DFT results

At the HSE06 level, Cs$_2$Li$_2$ZrS$_4$ in No. 132 shows a calculated electronic band gap of 3.95 eV. According to r²SCAN, RbBa$_4$CuTa$_2$Nb$_4$O$_{20}$ in No. 6 has a calculated electronic band gap of 1.13 eV. According to HSE06, orthorhombic BaZn$_2$As$_2$ has a calculated electronic band gap of 0.76 eV. As measured, BaZn2As2 (tetragonal ThCr2Si2-type (beta), I4/mmm) has a band gap of 0.23 eV (ceramic, four-probe dc conductivity). At the HSE06 level, NaTeO$_3$ in No. 14 shows a calculated electronic band gap of 1.59 eV. According to HSE06, chalcopyrite ZnGeAs$_2$ has a calculated electronic band gap of 0.98 eV. As measured, ZnGeAs2 (I-42d) has a band gap of 1.15 eV. According to HSE06, BeSi$_3$O$_7$ in No. 39 has a calculated electronic band gap of 7.54 eV. At the r²SCAN level, YRh$_2$P$_2$ in No. 139 shows a calculated electronic band gap of 0.00 eV. At the r2SCAN+U level, Al3VO6 in P1 shows a calculated electronic band gap of 1.19 eV. According to r2SCAN+U+rVV10, CuSeO$_4$ in No. 2 has a calculated electronic band gap of 2.40 eV. According to r²SCAN, CaMg$_2$Pd$_9$ in No. 148 has a calculated electronic band gap of 0.00 eV. At the HSE06 level, Ag$_3$Sn$_2$Si$_3$P$_6$ in No. 217 shows a calculated electronic band gap of 0.47 eV. At the HSE06 level, Li$_4$Ca$_3$Ge$_2$N$_6$ in No. 12 shows a calculated electronic band gap of 3.87 eV.